| crystal | space group | observed | theory | shear elastic modulus [GPa] | Young's modulus E [GPa] |
|---|---|---|---|---|---|
| Sc5HfN4 | #12 | - | r2SCAN meta-GGA | 109 | 264 |
| Nb3Te2I6 | #156 | - | r2SCAN+D4 | 14 | 36 |
| Y5Ge4Se14 | #12 | - | r2SCAN meta-GGA | 10 | 26 |
| MnF2 | #61 | MnF2 (P42/mnm): shear modulus 30 GPa (single crystal, Voigt-Reuss-Hill average of measured single-crystal constants) | r2SCAN+U | 39 | 104 |
| CaMgS2 | #166 | - | r2SCAN meta-GGA | 45 | 112 |
| CsSr3Ge4 | #59 | - | r2SCAN meta-GGA | 21 | 49 |
| Co3RuPd2 | #99 | - | r2SCAN meta-GGA | 79 | 210 |
| ordered Sr0.5Ca0.5O2 | #5 | - | r2SCAN meta-GGA | 45 | 116 |